{"compound": "zinc rhodium oxide spinel", "method": "revPBE", "volume [Å3/atom]": 12, "measured": "volume 11.12 Å³/atom (diffraction)"}